{"formula": "Fe2S3", "sg": "P-31c, No. 163", "xc": "GGA-PBEsol", "volume [Å³ per atom]": 14}
{"formula": "LiYbCu2P2", "sg": "P-3m1, No. 164", "xc": "PET-OMat-S (machine-learned potential)", "shear modulus (Hill average) [GPa]": 52.19, "Young's modulus (Hill average) [GPa]": 127.5, "elastic constant C11 [GPa]": 225.3, "elastic constant C12 [GPa]": 62.66, "elastic constant C13 [GPa]": 31.61, "elastic constant C33 [GPa]": 80.09}
{"formula": "alpha-PbO2-type SnO2", "case": "+2.4% uniaxial strain along [001]", "observed": "SnO2 (Pbcn): band gap 3.74 eV (film, optical transmission)", "xc": "HSEsol", "calculated band gap [eV]": 2.9}
{"formula": "Sc2AsSb", "sg": "P4/mmm", "xc": "r²SCAN", "density of states within about 0.4 eV of the Fermi level [states/eV per atom]": 0.134}
{"formula": "CSe2", "sg": "P42/mnm", "xc": "r2SCAN+D4", "electron effective mass [electron masses]": 1.13}
{"formula": "NbWAu8", "sg": "P4/m, No. 83", "xc": "MACE-MPA-0 (machine-learned potential)", "elastic constant C44 [GPa]": 47.80, "Poisson's ratio (Hill average)": 0.392, "longitudinal speed of sound in a polycrystal [km/s]": 3.477, "transverse speed of sound in a polycrystal [km/s]": 1.465, "elastic Debye temperature [K]": 189.9}
{"formula": "Ca2PbCl6", "sg": "P-31m", "case": "+0.75% biaxial strain in the (0001) plane", "xc": "HSE06+D3", "volume [Å³ per atom]": 30}
{"formula": "BaTiS4", "sg": "C2/c, No. 15", "case": "+2% biaxial strain in the (100) plane, other dimensions held", "xc": "GGA-PBEsol", "remark": "doubtful", "hole mass (harmonic mean over directions) [m_e]": 1.063}
{"formula": "Pb3Cd2S5", "sg": "I4/mmm", "case": "+1.5% biaxial strain in the (100) plane, other dimensions held", "xc": "r²SCAN", "electron effective mass [electron masses]": 0.28}
{"formula": "In2Ga3As2Bi3", "sg": "Imm2, No. 44", "case": "+1.5% biaxial strain in the (001) plane", "xc": "GGA-PBEsol", "density of states within about 0.2 eV of the Fermi level [states/eV per atom]": 0.115, "energy relative to the unstrained cell [meV/atom]": 2.440, "mean in-plane stress, positive in tension [GPa]": 0.891}
{"formula": "Hf6NiGa2", "sg": "P-62m, No. 189", "case": "-1% uniaxial strain along [0001]", "xc": "LDA", "calculated band gap [eV]": 0.0}
{"formula": "TaNbPd6", "sg": "P-6m2, No. 187", "xc": "HSE", "remark": "doubtful: it includes the strain energy of another functional's geometry", "formation energy [eV per atom]": -0.5}
{"formula": "Ti3TaCo4Al4", "sg": "Pmm2, No. 25", "case": "+0.5% biaxial strain in the (001) plane", "xc": "r²SCAN", "lattice constant a [Å]": 3.685, "lattice constant b [Å]": 3.747, "lattice constant c [Å]": 11.89, "density [g/cm³]": 6.756, "mean distance to the nearest neighbour [Å]": 2.620, "shortest distance from Ta to its first shell of neighbours [Å]": 2.617}
{"formula": "CaPd6Bi", "sg": "Cmmm", "case": "Cmmm order", "xc": "GGA-PBEsol", "volume [Å³ per atom]": 17}
{"formula": "FeMnNi3", "sg": "Cmcm, No. 63", "xc": "PET-OMat-S (machine-learned potential)", "remark": "without LO-TO splitting", "highest zone-center phonon [cm⁻¹]": 287}
{"formula": "TaSn2SSe5", "sg": "P3m1", "case": "-1.5% biaxial strain in the (0001) plane", "xc": "SCAN", "calculated band gap [eV]": 0.0}